{"formula": "C4Cl6", "sg": "C2/m", "xc": "rVV10", "average volume per atom [Å3/atom]": 23.8}
{"formula": "AuCl₃", "sg": "P2₁/c", "case": "at 0.5 GPa", "xc": "PET-MAD-S 1.6+D3(BJ) (machine-learned potential)", "average volume per atom [Å3/atom]": 24.7, "lab value": "AuCl3 (P21/c) at ambient pressure: volume = 26.81 Å³/atom (diffraction)"}
{"formula": "MgGe₅O₆", "sg": "P4mm", "case": "at 3 GPa", "xc": "r2SCAN+rVV10", "average volume per atom [Å3/atom]": 13.2}
{"formula": "Fe6Si", "sg": "R-3m", "case": "no spin", "xc": "DFT (PBEsol)", "average volume per atom [Å3/atom]": 10.2}
{"formula": "K₃AuSn₄", "sg": "Pmmn", "case": "at 3 GPa", "xc": "hybrid DFT (HSE06)", "average volume per atom [Å3/atom]": 32.2}
{"formula": "MgYPd", "sg": "P6̄2m", "xc": "DFT (r2SCAN)", "average volume per atom [Å3/atom]": 21.6}
{"formula": "VMnNi₂", "sg": "I4/mmm", "xc": "r2SCAN+rVV10", "remark": "doubtful", "average volume per atom [Å3/atom]": 11.5}
{"formula": "ZnGeO3", "sg": "P21/m", "xc": "MACE-MPA-0+D3(BJ) (machine-learned potential)", "average volume per atom [Å3/atom]": 12.4}
{"formula": "VSn", "sg": "P213", "xc": "r2SCAN+SOC", "average volume per atom [Å3/atom]": 17.7}
{"formula": "HfZr₂Se₆", "sg": "P3̄1c", "case": "under biaxial strain of +2% in the (0001) plane", "xc": "rev-vdW-DF2", "average volume per atom [Å3/atom]": 25.8}
{"formula": "C18Br2F10N2S2", "sg": "P21/c", "case": "at 4 GPa", "xc": "HSE06+D3", "average volume per atom [Å3/atom]": 12.1, "lab value": "C18Br2F10N2S2 (P21/c) at ambient pressure: volume = 14.10 Å³/atom (110 K, diffraction)"}
{"formula": "TaW₃S₅Te₃", "sg": "Pm", "xc": "rev-vdW-DF2", "average volume per atom [Å3/atom]": 21.0}
{"formula": "Pd₇Al", "sg": "I4/mmm", "xc": "MEAM (force field)", "average volume per atom [Å3/atom]": 14.3}
{"formula": "TaAl₂", "sg": "P6₄22", "xc": "DFT (PBEsol)", "average volume per atom [Å3/atom]": 16.5}
{"formula": "Ta₂Rh₂In", "sg": "I4/mmm", "xc": "MACE-MPA-0 (machine-learned potential)", "average volume per atom [Å3/atom]": 17.2}
{"formula": "Ga₄AlInN₆", "sg": "R3", "xc": "DFT (PBEsol)", "average volume per atom [Å3/atom]": 11.8}